Compound	Symmetry	Theory	Bulk modulus [GPa]	measured
AlB2-type B2Mn	-	r²SCAN	196	bulk modulus = 169.9 GPa (powder, X-ray diffraction in a diamond anvil cell)
MgO9Zr4	C2/m, #12	r²SCAN	171	-
LuCoC2	Amm2	r2SCAN+rVV10	194	-
CGe2Ti6	P-3m1, #164	r²SCAN	134	-
Ni3Ti2Zn	P-3m1, #164	r²SCAN	173	-
GeNiO6Te	P-31c, #163	r2SCAN+U	160	-
Mo2Ni6P3	Pmmn	r²SCAN	239	-
S5Sc7Si	Cmcm, #63	r²SCAN	100	-
C2TaTi2	C2/c, #15	r²SCAN	202	-
B3 OZn	-	r²SCAN	150	OZn (zincite, P63mc): bulk modulus = 139.4 GPa (polycrystal, 298 K, adiabatic, 99% dense, ultrasonic interferometry)
Nb3Te4	P6_3/m, #176	r²SCAN	62	bulk modulus = 70 GPa (synchrotron powder X-ray diffraction in a diamond anvil cell)
AgAlCdTe3	I-42d, #122	r²SCAN	45	-
La2O4Zn	Pnma, #62	r²SCAN	94	-
NTiZr3	P2_1/m, #11	r²SCAN	126	-
L12 AlCu3	-	r²SCAN	152	-
Hf2O5Se2Y2	I4/mmm, #139	r2SCAN+rVV10	129	-